Simulation summary

crystal; space group; case; functional; remark; result; expt.
Ta3W4Ag; Pm; at 10 GPa; GGA-PBE; -; average volume per atom 16.3 Å³/atom; -
TiMoN2; P3m1; -; PET-OMat-S (machine-learned potential); -; "VRH shear modulus G 182.9 GPa; aggregate Young's modulus Y (VRH) 455.0 GPa; elastic stiffness constant C11 510.8 GPa; elastic stiffness constant C12 157.7 GPa; elastic stiffness constant C13 176.1 GPa; elastic stiffness constant C33 637.6 GPa"; -
MgCu2SnS4; I-4; +1.5% uniaxial strain along [001]; optB88-vdW; -; hole effective mass (harmonic mean over directions) 0.286 m₀; -
α-Si3N4; -; -1% biaxial strain in the (0001) plane; GGA-PBE; -; average volume per atom 10.5 Å³/atom; unstrained Si3N4 (P31c): volume = 10.49 Å³/atom (diffraction)
kesterite-type Cu2ZnSnS4; -; +4.5% uniaxial strain along [100]; revPBE+D3(BJ); -; average volume per atom 19.9 Å³/atom; unstrained Cu2ZnSnS4 (I-4): volume = 20.02 Å³/atom (293 K, diffraction)
Hf4AlSiC2; Pm; at 20 GPa; CHGNet 0.3.0 (machine-learned potential); -; average volume per atom 14.3 Å³/atom; -
VN; P63/mmc; -; LAK; -; formation energy -1.18 eV atom⁻¹; VN (Fm-3m): formation enthalpy = -1.125 eV/atom (298.15 K)
In2Te5; I4/m; -; HSE03; -; theoretical band gap 1.19 eV; -
Fe2PtPdNi8; P2/m; +3% biaxial strain in the (001) plane; PET-OMat-S (machine-learned potential); -; average volume per atom 12.3 Å³/atom; -
orthorhombic perovskite CaMnO3; -; no spin; GGA-PBEsol; doubtful: it includes the strain energy of another functional's geometry; energy referenced to the solution from a ferromagnetic initial guess 893.9 meV per Mn atom; -
MoRe2O9; P4/mmm; +2% biaxial strain in the (100) plane; MACE-MPA-0 (machine-learned potential); -; average volume per atom 14.4 Å³/atom; -
In4PAs2Sb; Cm; -; PET-OMAD-S (machine-learned potential); -; bulk elastic modulus 52 GPa; -
ordered Ti0.5Zr0.5O2; I-4m2; -; r²SCAN; -; theoretical smallest direct gap 2.945 eV; Ti0.5Zr0.5O2 (alloy, Pbcn): band gap = 3.65 eV (diffuse reflectance at room temperature)
KBiO3; R-3c; -; GGA-PBE; -; lowest zone-center optical phonon frequency (negative if imaginary) 51.68 1/cm; -
ZrTiSe4; P-4m2; -; PBEsol+U; -; theoretical band gap 0.16 eV; -
Cd2Al3GaS8; C2; +4.5% biaxial strain in the (010) plane; GGA-PBEsol; doubtful; hole effective mass (harmonic mean over directions) 0.965 m₀; -
ZnBi2TiO6; P4mm; -; LDA; -; average volume per atom 12.9 Å³/atom; -
Ca2ScMnBi4; P-4m2; -; PET-OMat-S (machine-learned potential); -; formation energy -0.42 eV atom⁻¹; -
cubic Laves phase ZrZn2; -; -; rev-vdW-DF2; -; electronic DOS in a window of about ±0.2 eV centered on the Fermi energy 1.243 states/eV per atom; -
NaBiO3; R-3c; -; GGA-PBEsol; -; theoretical smallest direct gap 0.494 eV; -
CdSn2CuO4; P4mm; at 3 GPa; rev-vdW-DF2; -; relative volume variation -7.546 %; -
B1 NaI; -; -1% biaxial strain in the (111) plane; GGA-PBEsol; -; theoretical smallest direct gap 3.601 eV; unstrained NaI (Fm-3m): band gap = 5.8 eV
NbWMo2; P2/m; +2% biaxial strain in the (001) plane; LDA; -; average volume per atom 16.0 Å³/atom; -
W2TeO9; Cmmm; +1.5% shear strain between [100] and [001]; GGA-PBE; -; theoretical band gap 0.61 eV; -